DFT results

Crystal & Space group & System & lab value & Method & Result \\
\hline
LiSi2N3 & Cmc21 & - & - & DFT-HSE06 & computed direct band gap 6.97 eV \\
sulvanite-type TaCu$_3$Se$_4$ & P$\bar{4}$3m & - & - & DFT-r2SCAN & average volume per atom 22.8 Å³ per atom \\
Pd$_2$YLi & Fm$\bar{3}$m & (331) facet & - & DFT-r2SCAN & work function 3.47 eV \\
AcPt & Pm-3m & (110) surface & - & DFT-PBE & surface energy 0.65 J m-2 \\
IrGa2 & Fm-3m & - & - & DFT-r2SCAN & crystal density 10.85 g/cm^3; decomposition energy ΔE$_d$ (compound minus competing phases) 71 meV per atom; cohesive energy per atom 4.70 eV per atom; total density of states (TDOS) at E$_F$ 0.41 per eV per atom \\
MoS2 with 20% WS2, doped with 10^17.5 cm⁻³ Nb, grown at 1025 °C with anion share 0.7 & - & - & - & VASP (PBEsol with hybrid band edges) & log10 of the hole concentration in cm⁻³ 16.71; log₁₀ of the solubility C$_{sol}$ in cm⁻³ 20.46; supersaturation of the dopant -1.35 eV \\
PbBrF & P4/nmm & - & volume 22.10 Å³/atom (diffraction) & r2SCAN+rVV10 & average volume per atom 21.9 Å³ per atom \\
ScNiP & Pnma & - & - & DFT-r2SCAN & average volume per atom 13.8 Å³ per atom \\